Task: estimate the PBEsol result for VMoN2 (P-3m1) (uniaxial [0001] strain of +3%).
Answer: volume 9 Å³ per atom

Q: What does r2SCAN give for a 2D sheet of ordered In0.75Ga0.25S (remark: doubtful)?
A: The ionisation energy is 6.7 eV.

Q: What does PBEsol give for Ge4SSe2Te (Pm) ((001) in-plane biaxial strain of +2%)?
A: The electron band mass is 0.22 mₑ.

Task: estimate the PET-OMAD-S+D3(BJ) (machine-learned potential) result for Cd4Zn2Se3Te3 (Cm) (uniaxial [010] strain of -2.4%).
Answer: volume 28 Å³ per atom

Q: What does PBE give for HfMo3N4 (P2/m)?
A: The volume is 11 Å³ per atom.

Task: estimate the PBE result for ordered Hf0.75Ti0.25S2 (P-4m2).
Answer: enthalpy of formation -1.2 eV per atom

Q: What does PBEsol give for a sheet of Al4Se3S?
A: The enthalpy of formation is -0.7 eV per atom.

Task: estimate the rev-vdW-DF2 result for ordered Ge0.5Si2.5N4 (I-4).
Answer: electron band mass 0.74 mₑ

Q: What does PBEsol give for YIn3O6 (R3)?
A: The enthalpy of formation is -2.1 eV per atom.

Task: estimate the r2SCAN result for Ir3In (Pm-3m).
Answer: density of states within about 0.2 eV of the Fermi energy 0.983 states/eV per atom

Task: estimate the PBEsol result for a 2D sheet of TiCrCl6.
Answer: ionisation energy 5.2 eV

Task: estimate the PBEsol result for CaIrO3 (Cmcm).
Answer: lattice parameter a 3.174 Å, lattice parameter b 9.676 Å, c 7.247 Å, crystal density 8.365 g/cm^3 and average nearest-neighbor distance ⟨dNN⟩ 2.061 Å
Experiment gives it a = 3.135, b = 9.877, c = 7.296 Å (100 K, diffraction, on the paper's own axes).

Task: estimate the PBEsol result for Ir2Ni2SiGe3 (Pm).
Answer: density of states within about 0.2 eV of the Fermi energy 0.323 states/eV per atom

Q: What does SCAN give for Li2AgAl (F-43m)?
A: The calculated E_gap is 0.0 eV.

Task: estimate the HSE06 result for Ti2Sn2S7Se (P3m1).
Answer: calculated E_gap 0.5 eV

Task: estimate the LDA result for Si4C3Ge (Pmm2) (at 8 GPa).
Answer: density of states within about 0.2 eV of the Fermi energy 0.148 states/eV per atom

Task: estimate the RPBE result for MnFeCoAl (F-43m) (remark: doubtful: it includes the strain energy of another functional's geometry).
Answer: enthalpy of formation -0.2 eV per atom

Q: What does PW91 give for a 2D sheet of MoVS4 (uniaxial strain of +1.6% in the sheet plane, transverse to the shortest primitive vector)?
A: The E_vac − EF is 5.9 eV.

Q: What does PBEsol+D3(BJ)-ATM+SOC give for a 2D sheet of ordered AlSe0.5S0.5?
A: The frequency of the lowest Γ-point optical mode (negative values denote imaginary frequencies) is 67.57 1/cm.

Q: What does LDA give for LiAuTe (Fddd) (uniaxial [010] strain of -3%)?
A: The calculated E_gap is 1.5 eV.

Q: What does PBEsol give for Ti3Nb3Al2C4 (P-3m1) ((0001) in-plane biaxial strain of +1%)?
A: The strain perpendicular to the (0001) plane is -0.773 %.

Task: estimate the r2SCAN result for cubic perovskite calcium manganate (P = 5 GPa).
Answer: lattice parameter a 3.699 Å, crystal density 4.694 g/cm^3, average nearest-neighbor distance ⟨dNN⟩ 2.002 Å, smallest first-neighbour distance of manganese 1.849 Å, d_max from Mn to its first coordination shell 1.849 Å and relative change in volume ΔV/V0 -2.304 %

Q: What does PBEsol give for Ga2InN3 (R3) (+1.6% uniaxial strain along [0001], other dimensions held)?
A: The mh* (harmonic average over directions) is 0.251 mₑ, the elastic strain energy is 3.020 meV atom⁻¹ and the uniaxial stress (tension positive) is 4.940 GPa.

Q: What does HSE06@PBE give for a 2D sheet of BiSbSe3 (uniaxial Δa/a0 = -2%, with a the shortest lattice vector) (remark: doubtful)?
A: The ionisation energy is 5.9 eV.

Q: What does RPBE give for Cd4Hg4S7Se (Pm) ((001) in-plane biaxial strain of +0.5%)?
A: The volume is 27 Å³ per atom.

Q: What does r2SCAN give for LiAlCo4Se8 (F-43m)?
A: The enthalpy of formation is -0.6 eV per atom.

Task: estimate the PBEsol result for LiNbNCl (P-6m2) (remark: doubtful: the k-mesh, or the interpolation on it, may be too coarse).
Answer: density of states within about 0.2 eV of the Fermi energy 0.525 states/eV per atom

Q: What does PBE give for HfZrNi6B (P4mm)?
A: The volume is 12 Å³ per atom.

Q: What does PBEsol give for In4PAs2Sb (I-42m)?
A: The lattice parameter a is 6.152 Å, the c is 12.24 Å, the crystal density is 5.462 g/cm^3 and the average nearest-neighbor distance ⟨dNN⟩ is 2.609 Å.

Q: What does PBE+D3 give for Cd3HgSe2Te2 (Pmm2) (-3% biaxial strain parallel to (001), zero out-of-plane strain)?
A: The elastic strain energy is 18.52 meV atom⁻¹ and the avg. in-plane stress (+ = tension) is -3.319 GPa.

Q: What does r2SCAN give for Ga4NP3 (P-4m2)?
A: The volume is 18 Å³ per atom.

Task: estimate the r2SCAN result for spinel cadmium gallate (Fd-3m).
Answer: lattice parameter a 8.640 Å, crystal density 6.505 g/cm^3 and average nearest-neighbor distance ⟨dNN⟩ 2.033 Å
As measured, it has a = 8.59 Å (powder, diffraction) and a density of 6.62 g/cm³ (spinel, X-ray density).